Calculated properties

hybrid DFT (HSE06) gives Ag$_{2}$ZnIn$_{2}$S$_{5}$ (C2) a calculated bandgap energy of 1.6 eV.
r2SCAN+rVV10 gives HfSn$_{2}$Se$_{4}$ (R$\bar{3}$m) a calculated bandgap energy of 0.0 eV.
hybrid DFT (HSE06) predicts that CuMg2GaS4 (I-42m) has a calculated bandgap energy of 3.0 eV.
DFT (r2SCAN) predicts that LaCu5Sn (Pnma) has a calculated bandgap energy of 0.0 eV.
G0W0 with spin-orbit coupling predicts that Ag$_{2}$MgSiS$_{4}$ (Pc) has a calculated bandgap energy of 3.4 eV.
DD-RSH-CAM with spin-orbit coupling predicts that Ca3Ga2S6 (R-3m) has a calculated bandgap energy of 2.3 eV.
r2SCAN+D4 predicts that AsSe$_{2}$ (C2) has a calculated bandgap energy of 1.3 eV.
r2SCANh predicts that Bi3Nb12BO36 (Cm) has a calculated bandgap energy of 3.6 eV.
DFT (r2SCAN) predicts that TlThF$_{5}$ (P2$_{1}$/c) has a calculated bandgap energy of 5.2 eV.
DD-RSH-CAM with spin-orbit coupling gives MgZnO$_{2}$ (Pna2$_{1}$) a calculated bandgap energy of 5.7 eV. As measured, Mg0.5Zn0.5O (alloy) has a band gap of 4.5 eV (film, metastable solid solution).
DFT (r2SCAN) predicts that Cu$_{56}$Si$_{8}$N (F$\bar{4}$3m) (spin-paired calculation) has a calculated bandgap energy of 0.0 eV.
hybrid DFT (HSE06) predicts that Ag$_{16}$Hg$_{8}$Sn$_{7}$WSe$_{8}$S$_{24}$ (Cm) has a calculated bandgap energy of 0.0 eV.
an optimally tuned hybrid with spin-orbit coupling predicts that CuTaO$_{3}$ (C2/m) has a calculated bandgap energy of 3.6 eV. As measured, CuTaO3 (R-3c) has a band gap of 2.23 eV (powder, diffuse reflectance).
hybrid DFT (HSE06) gives Sm3SbO7 (Cmcm) (remark: 4f levels left out) a calculated bandgap energy of 4.5 eV.
hybrid DFT (HSE06) predicts that Na2Ti3O7 (P21/m) has a calculated bandgap energy of 4.8 eV. When it is measured, the optical gap is 3.7 eV (pristine, undoped, UV-vis diffuse reflectance).
DD-r2SCANH with spin-orbit coupling predicts that Sr4ZrO6 (R-3c) has a calculated bandgap energy of 6.4 eV.